Computed values

* InCa<sub>3</sub> (No. 225), +1.5% biaxial strain in the (111) plane: DFT (PBEsol) theoretical band gap 0.00 eV
* calcite-type NaNO<sub>3</sub>, +0.75% biaxial strain in the (0001) plane: DFT (PBE) average volume per atom 13.3 Å^3/atom; vs measured: unstrained NaNO3 (R-3c): volume = 12.50 Å³/atom (diffraction)
* ordered Ge<sub>0.5</sub>Si<sub>0.5</sub>O<sub>2</sub> (No. 65), -2% uniaxial strain along [100]: DFT (PBE) lowest Γ-point phonon frequency excluding acoustic modes (imaginary reported as negative) 178.9 cm-1, orientationally averaged electronic relative permittivity ε<sub>r</sub>,∞ 3.923
* Al<sub>6</sub>Pt<sub>6</sub>W (No. 8), -2% biaxial strain in the (001) plane: AM05 DOS within ~0.4 eV of E<sub>F</sub> 0.420 states/eV per atom
* YSb (No. 225), on the lattice of YAs: DFT-LDA DOS within ~0.2 eV of E<sub>F</sub> 0.156 states/eV per atom, average Fermi velocity 8.227 10⁵ m/s, modulus of rigidity (Hill average) 55.18 GPa, polycrystalline Young's modulus (Hill) 146.6 GPa, C11 364.1 GPa, C12 31.96 GPa
* ordered W<sub>0.5</sub>Mo<sub>0.5</sub>CoAl<sub>2</sub> (No. 25), +1% biaxial strain in the (001) plane: DFT (PBEsol) (remark: not the ground state) net magnetization 0.12 Bohr magnetons per atom
* Ga3Ni2 (P-3m1): DFT (PBE) volumetric mass density 7.659 g/cm^3, mean distance to the closest neighbouring atom 2.452 Å, unit-cell parameter a 4.076 Å, unit-cell edge length c 4.919 Å, average first-shell bond length around the Ga site 2.647 Å; vs measured: a = 4.06, c = 4.9 Å (D5_13 type)
* HfSe<sub>2</sub> (No. 225): DFT (PBEsol) average volume per atom 22.5 Å^3/atom
* ordered Ga<sub>0.5</sub>Al<sub>1.5</sub>BAs<sub>3</sub> (No. 8), -0.5% biaxial strain in the (001) plane: rSCAN harmonic mean of the directional hole effective masses 0.238 m_0
* Mo<sub>3</sub>VCs<sub>2</sub>O<sub>12</sub> (No. 5): PBE+U ΔH<sub>f</sub> -2.22 eV atom⁻¹
* SnSi<sub>2</sub>Se<sub>6</sub> (No. 5): DFT (PBE) ΔH<sub>f</sub> -0.30 eV atom⁻¹
* anti-K2NiF4-type Ca<sub>4</sub>As<sub>2</sub>O, +2% uniaxial strain along [001], other dimensions held: DFT (PBE) electron band mass 0.27 m_0
* TiCoF<sub>6</sub> (No. 225), -3% biaxial strain in the (001) plane: HSE06 hybrid DFT (remark: not the ground state) largest local magnetic moment (spin contribution) 2.596 μ_B
* Al<sub>4</sub>NiPt<sub>3</sub> (No. 146): DFT (PBEsol) average volume per atom 14.0 Å^3/atom
* V<sub>2</sub>Ti<sub>4</sub>ZrN<sub>7</sub> (No. 160), -1% biaxial strain in the (0001) plane: DFT (PBE) average volume per atom 9.6 Å^3/atom
* ScBi2AlO6 (R-3): DFT (PBEsol) Debye temperature from elastic constants 448.0 K
* ordered GaAs<sub>0.5</sub>P<sub>0.5</sub> (No. 8), -2% uniaxial strain along [001]: revPBE+D3 harmonic mean of the directional hole effective masses 0.238 m_0
* tetragonal BiOBr (P4/nmm), +0.75% uniaxial strain along [100]: DFT-LDA electron band mass 0.38 m_0
* Al<sub>3</sub>Ga<sub>3</sub>NAs<sub>5</sub> (No. 25): MACE-MPA-0 (machine-learned potential) average volume per atom 21.3 Å^3/atom
* WZrO<sub>5</sub> (No. 107): DFT (PBEsol) average volume per atom 19.5 Å^3/atom
* Ni<sub>2</sub>PdPtGe<sub>4</sub> (No. 6): MACE-MPA-0 (machine-learned potential) (remark: without LO-TO splitting) highest phonon wavenumber at q = 0 (without LO–TO splitting) 244 cm-1
* RhAuPb4 (I422): DFT (PBEsol) unit-cell parameter a 6.966 Å, unit-cell edge length c 5.775 Å, volumetric mass density 13.38 g/cm^3, mean distance to the closest neighbouring atom 2.954 Å, shortest Au–neighbor distance in the first coordination shell 2.887 Å, maximum distance from Au to its first-shell neighbors 2.987 Å
* SnW<sub>3</sub>Se<sub>3</sub>Te<sub>5</sub> (No. 6): r2SCAN+D3(BJ) average volume per atom 25.0 Å^3/atom
* LaCsSeTe (No. 25): PET-MAD-S 1.6 (machine-learned potential) average volume per atom 52.6 Å^3/atom
* SnGe (R-3m), +1% biaxial strain in the (0001) plane: PET-MAD-S 1.6 (machine-learned potential) average volume per atom 29.8 Å^3/atom
* PdNi<sub>3</sub> (No. 225), at 8 GPa: DFT (PBE) (remark: without LO-TO splitting) highest phonon wavenumber at q = 0 (without LO–TO splitting) 247 cm-1
* InAuCoZr<sub>2</sub> (No. 65): MACE-MPA-0 (machine-learned potential) bulk modulus K 104 GPa
* ZnSiSb<sub>2</sub> (No. 160), on the lattice of ZnSiBi2: revPBE DOS within ~0.2 eV of E<sub>F</sub> 0.250 states/eV per atom, average Fermi velocity 3.925 10⁵ m/s
* Co<sub>4</sub>YLaP<sub>4</sub> (No. 12), -1% biaxial strain in the (001) plane: DFT (PBE) DOS within ~0.2 eV of E<sub>F</sub> 0.452 states/eV per atom, spin polarization near the Fermi level -0.03 %, largest local magnetic moment (spin contribution) 0.737 μ_B, strain-induced change in total energy 2.775 meV per atom, mean in-plane stress σ<sub>∥</sub> (positive = tensile) -2.887 GPa
* ordered Ca<sub>0.5</sub>Sr<sub>0.5</sub>TiO<sub>3</sub> (No. 99): r2SCAN meta-GGA average volume per atom 11.8 Å^3/atom
* TaNbP2 (Imm2): DFT-LDA lowest Γ-point phonon frequency excluding acoustic modes (imaginary reported as negative) 165.2 cm-1
* B<sub>3</sub>N<sub>2</sub>P (No. 44): r2SCAN meta-GGA average volume per atom 7.7 Å^3/atom